Simulation summary

r2SCAN gives IrPdSi (P-62m, no. 189) a volume per atom of 14.1 Å³/atom.
PBE+U gives V₃YSrO₇ (Cmm2, no. 35) a volume per atom of 15.1 Å³/atom.
PBEsol gives willemite-II Si₃N₄ a volume per atom of 9.7 Å³/atom. As measured, Si3N4 (P63/m) has a volume of 10.40 Å³/atom (295 K, diffraction).
r2SCAN gives LuPb2AsO6 (P4/mmm) (at 5 GPa) a volume per atom of 13.1 Å³/atom.
PBE gives Ti2Sn (P63/mmc) (at 5 GPa) a volume per atom of 17.9 Å³/atom. As measured, Ti2Sn (P63/mmc) at ambient pressure has a volume of 17.81 Å³/atom (diffraction).
MACE-MPA-0+D3(BJ) (machine-learned potential) gives rock-salt ZnO (Fm-3m) a volume per atom of 10.0 Å³/atom. Measurements on ZnO (P63mc) find a volume of 11.90 Å³/atom (293 K, diffraction).
MACE-MPA-0 (machine-learned potential) predicts that NbHf₂TiO₈ (P2, no. 3) ([010] axis strained uniaxially by -1.5%) has a volume per atom of 13.4 Å³/atom.
PBEsol predicts that t-ZrO₂ ([110] axis strained uniaxially by +3%) has a volume per atom of 11.3 Å³/atom. When unstrained ZrO2 (P42/nmc) is measured, the volume is 11.16 Å³/atom (diffraction).